Computed values

HSE06@PBE run on SiO2 [Ima2], neutral O vacancy (site 1 of 3), 36-atom cell finished: calculated largest spacing between adjacent energy levels near the Fermi level = 6.719 eV, calculated HOMO-LUMO gap = 6.719 eV [experiment: undoped SiO2 (phase not stated): band gap 9.0 eV (indirect)]
r2SCAN meta-GGA run on InNaS2 [R-3m, #166], point defect Se_S, 1 of 14 replaced (remark: doubtful: it includes the strain energy of another functional's geometry) finished: ΔE_sub = 0.26 eV
GGA-PBE run on CdInAlO4 [R3m], (11-20) surface, 8.4 Å film finished: calculated min. direct gap = 1.151 eV
GGA-PBEsol run on chalcopyrite MgSiN2 [I-42d], (110) surface, 4.9 Å film finished: E_vac − E_CBM = 3.03 eV
GGA-PBEsol run on TiGeCSi [P3m1], (11-20) surface, 3.6 Å film finished: E_vac − E_CBM = 3.29 eV
PBE0 run on ordered Ga0.5Al0.5N [P4/mmm, #123], neutral point defect Va_Ga, biaxial ε∥ = +0.8% on (001), 32 atoms/cell (remark: doubtful: the moment doesn't fit the electron count, so bands are partly filled on this k-mesh) finished: calculated largest spacing between adjacent energy levels near the Fermi level = 2.018 eV, calculated HOMO-LUMO gap = 0.000 eV, net μ_spin per cell = 1.749 μ_B, max. atomic spin moment ms = 0.132 μ_B
SCAN run on As2Se3 (diarsenic triselenide), atomically thin sheet finished: ionization potential (IP) = 5.32 eV
PBE+D3(BJ) run on ordered Si0.75Ge0.25O2 [C2, #5], neutral point defect Ge_Si (site 1 of 2), relative to the pure elements, supercell of 24 atoms finished: ΔEf = 3.70 eV
GGA-PBE run on ordered Mg0.75Zn0.25O [R-3m, #166], (11-20) surface, slab thickness = 7.5 Å finished: E_vac − E_CBM = 3.38 eV
GGA-PBEsol run on ordered Al0.5In1.5O3 [R3, #146], neutral point defect H_i, relative to the pure elements, supercell of 40 atoms (remark: doubtful: it includes the strain energy of another functional's geometry) finished: ΔEf = 0.65 eV
PBE+D3(BJ) run on CdI2-type magnesium dibromide [P-3m1, #164], neutral point defect Va_Mg, biaxial ε∥ = -0.5% on (0001), 27 atoms/cell finished: net μ_spin per cell = 2 μ_B, max. atomic spin moment ms = 0.214 μ_B
r2SCAN meta-GGA run on ordered Cd0.2Mg0.8Se0.2Te0.8 [R-3m, #166], point defect Bi_Te (next to 3 Cd and 3 Mg), 1 of 12 replaced finished: lattice parameter along the a axis = 4.145 Å, unit-cell edge length c = 51.76 Å, mean distance between the dopant and its 6 nearest neighbours = 3.041 Å, relative variation of the volume per atom = 0.479 %
GGA-PBEsol run on TiGe [P6_3/mmc, #194], (0001) surface, slab thickness = 10.1 Å finished: Fermi-level density of states = 0.279 states/eV per atom
GGA-PBEsol run on sphalerite zinc telluride finished: calculated largest spacing between adjacent energy levels near the Fermi level = 1.234 eV, calculated HOMO-LUMO gap = 1.234 eV [experiment: band gap 2.29 eV (298 K)]
PBE+D4 run on wurtzite ZnO [P63mc], (10-10) surface, 11.4 Å film finished: ionization potential (IP) = 5.90 eV [experiment: ionisation energy 7.82 eV ((10-10) face)]
r2SCAN meta-GGA run on ordered YSc0.5Al0.5N2 [R-3m, #166], point defect O_N (next to 3 Al and 3 Y), 1 of 16 replaced (remark: doubtful: it includes the strain energy of another functional's geometry) finished: ΔE_sub = -2.98 eV